Simulation summary

Crystal	Space group	System	Method	Remark	Volume per atom [Å3/atom]	experiment
Ca1 La2 Mo1 O6	R-3, No. 148	-	GGA-PBE	-	14	-
Ga1 Sb1	-	(110) biaxial strain, ε = +1.6%	MACE-MPA-0+D3(BJ) (machine-learned potential)	-	29	-
Ni4InBi	F-43m	-	GGA-PBEsol	-	14	-
C4 Co1 Sc3	Immm, No. 71	(001) biaxial strain, ε = +4.5%	GGA-PBEsol	-	12	unstrained C4 Co1 Sc3 (Immm): volume 11.11 Å³/atom (293 K, diffraction)
ilmenite-type MnGeO3	R-3	-	r²SCAN	-	10	MnGeO3 (Pbca): volume 12.20 Å³/atom (diffraction)
C1 Hf2 N3 Zr2	R3m, No. 160	uniaxially strained by +2% along [0001]	GGA-PBEsol	-	12	-
klockmannite CuSe	P63/mmc, No. 194	uniaxially strained by +1.6% along [0001]	GGA-PBEsol	-	20	unstrained CuSe (P63/mmc): volume 19.31 Å³/atom (diffraction)
Mn1 O4 Ru1	Cmmm, No. 65	-	PET-OMat-S (machine-learned potential)	-	11	-
Hf2InC MAX phase	P63/mmc, No. 194	-	GGA-PBEsol	-	17	-
Heusler TiFe2Sn	Fm-3m	-	LAK	-	14	volume 13.96 Å³/atom (diffraction)
C3 Ge2 Si5	Imm2, No. 44	(001) biaxial strain, ε = +1%	r²SCAN	-	14	-
Ge1 O6 Si2	C222, No. 21	pressure: 8 GPa	GGA-PBEsol	-	14	-
WZrS4	P-3m1	-	r2SCAN+D3(BJ)	-	20	-
cubic perovskite BaTiO3	-	uniaxially strained by -0.8% along [110]	SevenNet-l3i5 (machine-learned potential)	-	13	unstrained BaTiO3 (Pm-3m): volume 13.61 Å³/atom (diffraction)
Ir11 Ni1	P-6m2, No. 187	-	GGA-PBEsol	-	14	-
N5 Nb4 V1	I4/mmm, No. 139	-	MACE-MPA-0 (machine-learned potential)	-	11	-
10H-SiC	P3m1, No. 156	uniaxially strained by +2% along [1-100]	GFN1-xTB (tight binding)	-	11	unstrained SiC (P3m1): volume 10.34 Å³/atom (diffraction)
C1 N1 Ta2 W2	P2/m, No. 10	uniaxially strained by +0.75% along [100]	MACE-MPA-0 (machine-learned potential)	-	13	-
monoclinic AlNbO4	C2/m	+4.5% biaxial strain in the (100) plane	PET-OMAD-S (machine-learned potential)	-	12	-
Co1 Ni2 Si6	Immm, No. 71	-	GGA-PBEsol	-	13	-
marcasite-type CrSb2	-	-	GGA-PBEsol	-	21	volume 22.59 Å³/atom (diffraction)
O4 Si1 Zr1	P-3m1, No. 164	-	SevenNet-l3i5 (machine-learned potential)	-	23	O4 Si1 Zr1 (I41/amd): volume 10.94 Å³/atom (diffraction)
Fe1 Ni9 Pt2	P4/mmm, No. 123	uniaxially strained by +1% along [001]	GGA-PBE	-	12	-
WMoS4	P-6m2	-	GFN1-xTB (tight binding)	doubtful: it relaxed to a cell whose proportions differ from the given one's by over 8%	17	-
In1 O3 Sc1	Cm, No. 8	-	SevenNet-l3i5 (machine-learned potential)	-	13	-
Al2 In2 N3 P1	Pmm2, No. 25	(001) biaxial strain, ε = +1.5%	PET-OMAD-S (machine-learned potential)	-	15	-
Cr1 Nb3 S6	P6322, No. 182	-	GGA-PBEsol	-	17	-
Bi2 Pb1 Te4	I-4m2, No. 119	pressure: 6 GPa	PET-OMAD-S+D3(BJ) (machine-learned potential)	-	30	-
Ag1 Cl1 La1 N1	R3m, No. 160	(0001) biaxial strain, ε = +3%	LDA	-	20	-
O2 Sn1	Pccn, No. 56	-	CHGNet 0.3.0 (machine-learned potential)	-	19	O2 Sn1 (P42/mnm): volume 11.92 Å³/atom (diffraction)
Ag1 Na1 Se1	P4/nmm, No. 129	(001) biaxial strain, ε = -0.75%	PBE+D3(BJ)	-	21	-
Ba1 Cl1 Ge2 Hf1	Cc, No. 9	uniaxially strained by +1.2% along [100]	GGA-PBE	-	28	-